First-principles data

With PBEsol, we obtain for KGaGeO4 (I-4) (I-4 order with 100% unlike pairs) an average volume per atom of 16.0 Å^3/atom. Calculations on PbVF6 (R-3m) with LDA (remark: doubtful: it includes the strain energy of another functional's geometry) yield a heat of formation of -2.86 eV per atom. With r2SCAN, we obtain for USn intermetallic (R-3m, #166) (uniaxially strained by +0.8% along [0001]) (remark: doubtful) a softest optical mode frequency at q = 0 (negative if unstable) of 52.70 1/cm. Calculations on barium thallium vanadium oxide (Ba2TlVO6) (R-3, #148) with HSE06 (remark: doubtful) yield a softest optical mode frequency at q = 0 (negative if unstable) of 50.13 1/cm. Calculations on vanadium(II) oxide (VO) (P4/nmm, #129) with r²SCAN+rVV10 yield a mean density of states in a window of roughly ±0.2 eV centred on EF of 0.678 states/eV per atom and an average Fermi velocity of 3.777 10⁵ m/s. With r²SCAN+rVV10, we obtain for cadmium tin oxide (CdSn3O4) (P4mm, #99) an electron effective mass of 0.92 m₀. Calculations on Pd6Ge2Si (P-62m, #189) with rMS-RPBEl yield a mean density of states in a window of roughly ±0.2 eV centred on EF of 0.245 states/eV per atom. Calculations on silver copper iodide (AgCu2I4) (P-42m, #111) with MACE-MPA-0 (machine-learned potential) yield an elastic modulus C44 of 8.94 GPa, a ν (Hill average) of 0.331, a polycrystalline longitudinal elastic wave velocity vl of 2.277 km s⁻¹, a transverse wave speed cT in a polycrystalline solid of 1.145 km s⁻¹ and a Debye characteristic temperature from elastic data of 118.3 K. Calculations on CoPd2PtTe6 (R-3) (at 1 GPa) with r²SCAN+rVV10 yield a mean density of states in a window of roughly ±0.2 eV centred on EF of 0.453 states/eV per atom. Calculations on AgAlS2 (P3m1) with PBEsol yield an average volume per atom of 17.9 Å^3/atom. Measurements on it find a volume of 18.14 Å³/atom (diffraction). Calculations on Mg2Ni2Al intermetallic (Immm, #71) with BEEF-vdW yield a heat of formation of -0.31 eV per atom. Calculations on PtPdGeSi (Pm, #6) (uniaxially strained by -2% along [001]) with PBEsol yield a mean density of states in a window of roughly ±0.2 eV centred on EF of 0.240 states/eV per atom, an energy relative to the unstrained structure of 2.797 meV atom⁻¹ and a uniaxial normal stress (compression negative) of -2.948 GPa. Calculations on RhAg6 intermetallic (I4/mmm, #139) with PET-OMat-S (machine-learned potential) yield a shear modulus (VRH average) of 28.59 GPa, an isotropic Young's modulus in the Voigt–Reuss–Hill (VRH) scheme of 78.37 GPa, an elastic modulus C11 of 151.2 GPa, an elastic modulus C12 of 67.51 GPa, an elastic modulus C13 of 88.21 GPa and an elastic modulus C33 of 118.2 GPa. With LDA+SOC, we obtain for titanium manganese arsenide (TiMnAs) (P-62m, #189) (moments aligned ↑↑↓) (remark: doubtful: it includes the strain energy of another functional's geometry) a ΔE vs. the calculation with initially parallel spins of -3.522 meV per Mn atom. Calculations on titanium(IV) selenide (TiSe2) (P6_3mc, #186) (under 1 GPa pressure) with HSE06+D3(BJ) (remark: doubtful: the average over energy may be far from the value at the Fermi level itself, and can even change the other way) yield a mean density of states in a window of roughly ±0.2 eV centred on EF of 0.138 states/eV per atom. Calculations on manganese(II) hexafluorotitanate (MnTiF6) (Fm-3m, #225) (-1.5% (111) biaxial strain) with PBEsol yield an average volume per atom of 15.3 Å^3/atom. Calculations on Mg2LaSmCu4 intermetallic (P-6m2, #187) (uniaxially strained by +0.5% along [0001]) with HSE06 yield a mean density of states in a window of roughly ±0.2 eV centred on EF of 0.520 states/eV per atom, a spin polarisation near the Fermi level of 18.41 % and a largest on-site spin moment of 5.710 Bohr magnetons. Calculations on CaAg6Si2 (P4/mmm) with PBEsol (remark: without LO-TO splitting) yield an ω_max(Γ) of 428 1/cm. Calculations on indium chromium nickel selenide (InCr4NiSe8) (F-43m, #216) with r2SCAN yield an average volume per atom of 21.3 Å^3/atom. Calculations on ZnTi4In5 intermetallic (P4/mmm, #123) with MACE-MPA-0 (machine-learned potential) yield an elastic modulus C11 of 141.9 GPa, an elastic modulus C12 of 47.51 GPa, an elastic modulus C13 of 64.91 GPa, an elastic modulus C33 of 111.7 GPa and an elastic modulus C44 of -197.7 GPa. With HSE06, we obtain for Li6PO5Br (F-43m) (+1.5% biaxial strain in the (001) plane) (remark: doubtful) a harmonic mean of the directional hole effective masses of 4.842 m₀. Calculations on strontium (Sr) (Im-3m, #229) with WC yield a compression modulus of 15 GPa. Experimentally, Sr (Fm-3m) has a bulk modulus of 11.6 GPa (300 K). With DD-r²SCANH, we obtain for lithium chromium hydride (Li3CrH6) (C2/m, #12) a magnetic moment of 0.30 μB/atom. With WC, we obtain for strontium zinc gallium silicide (Sr2Zn3Ga4Si) (P-4m2, #115) (+1.6% (001) biaxial strain) (remark: doubtful) a mean density of states in a window of roughly ±0.2 eV centred on EF of 0.275 states/eV per atom. Calculations on Sc3FeS6 (R-3) (spins ferromagnetic) with PBEsol yield a magnetic moment of 0.10 μB/atom. With HSE06, we obtain for V2CrS4Se2 (P3m1, #156) (biaxially strained by +2.25% in the (0001) plane, cell otherwise fixed) (remark: doubtful: the cells may be in different spin or electronic states, so their differences needn't come from the stated change) a largest on-site spin moment of 1.223 Bohr magnetons. Calculations on IrNiCu2 intermetallic (C2/m, #12) with PBEsol yield a compression modulus of 234 GPa. With r2SCAN, we obtain for 2H delafossite copper(I) aluminate (uniaxially strained by +2.4% along [11-20]) an electron effective mass of 0.71 m₀. With r2SCAN, we obtain for ScHfYTi5 intermetallic (Amm2, #38) (with the lattice vectors of ScHfZrTi5) an average distance from each atom to its closest neighbor of 2.914 Å and an average distance from the Y site to its 12 nearest neighbors of 3.052 Å. With PBEsol, we obtain for TlMnF3 (Pm-3m) (+1% uniaxial strain along [001]) a density ρ of 7.029 g/cm³, an average distance from each atom to its closest neighbor of 2.276 Å, a minimum distance from Tl to its nearest neighbors of 2.965 Å, a distance from thallium to the furthest atom in its first coordination sphere of 2.985 Å and an avg. transverse strain εT of -0.307 %. When unstrained TlMnF3 (cubic perovskite, Pm-3m) is measured, the density is 6.79 g/cm³. Calculations on hexagonal tantalum diboride (biaxially strained by +3% in the (10-10) plane, cell otherwise fixed) with r2SCAN yield a calculated band-gap energy of 0.00 eV. As measured, unstrained TaB2 (P6/mmm) has a band gap of 0 eV (metallic, no gap). Calculations on MoN (I4/mmm) (on the lattice of CrN) with PBEsol yield an average distance from each atom to its closest neighbor of 2.032 Å and an average distance from the Mo site to its 6 nearest neighbors of 2.038 Å.